Computed values

Ba3ZrTi2O9 in Cmm2 (at 10 GPa) was studied in GLLB-SC, where its mean electron effective mass equals 0.77 electron masses.

Within vdW-DF-cx, Nb4BPS2 in P-3m1 is found to have a density of states within about 0.2 eV of the Fermi level of 0.511 states/eV per atom.

NaY3S3TeSe in P-6 was studied in PBE (remark: doubtful: it includes the strain energy of another functional's geometry), where its formation energy equals -1.41 eV per atom.

CdZnSeTe in Pmm2, orthorhombic (uniaxial [010] strain of +1%) was studied in PBEsol, where its volume equals 27.9 Å³ per atom.

Within PBEsol, the gallium nitride GaN is found to have a lowest optical phonon at the zone centre (negative if imaginary) of 136.5 cm⁻¹, a mean electronic relative permittivity of 5.903 and a long-wavelength refractive index (mean over directions) of 2.430. In the lab, it shows an electronic permittivity of 5.35 and a refractive index of 2.29 (300 K, infrared).

B2 MgAu in Pm-3m (+3% biaxial strain in the (111) plane) was studied in PBE (remark: without LO-TO splitting), where its highest zone-center phonon frequency equals 202 cm⁻¹.

α-Cr was studied in PBE, where its density of states within about 0.2 eV of the Fermi level equals 0.687 states/eV per atom, its mean Fermi velocity equals 5.233 10⁵ m/s, its shear modulus (Hill average) equals 126.1 GPa, its Young's modulus (Hill average) equals 327.0 GPa, its elastic constant C11 equals 497.5 GPa and its elastic constant C12 equals 152.7 GPa. When Cr (Im-3m) is measured, the shear modulus is 115.4 GPa, the Young's modulus is 279 GPa (293 K), the C11 is 350 GPa (single crystal, 300 K) and the C12 is 67.8 GPa (bcc, single crystal, 298 K, adiabatic).

CoBN2 in P-6m2, hexagonal was studied in WC (remark: doubtful: it includes the strain energy of another functional's geometry), where its formation energy equals 0.11 eV per atom.

the cadmium nickel oxide CdNi7O8 in Amm2, orthorhombic was studied in r2SCAN, where its net magnetic moment equals 0.12 μB per atom.

Within PBEsol, ordered Cd0.5Hg0.5Se in P3m1, trigonal (under biaxial strain of -4.5% in the (11-20) plane, other dimensions fixed) is found to have a mean distance to the nearest neighbour of 2.561 Å, a shortest distance from Se to its first shell of neighbours of 2.561 Å and a longest distance from Se to its first shell of neighbours of 2.614 Å.

In2GaPAs2 in P3m1, trigonal was studied in PET-OMAD-S (machine-learned potential), where its formation energy equals -0.23 eV per atom.

CuPt-ordered InP0.5As0.5 (uniaxial [0001] strain of +0.5%) was studied in PBE0, where its calculated band gap equals 1.22 eV.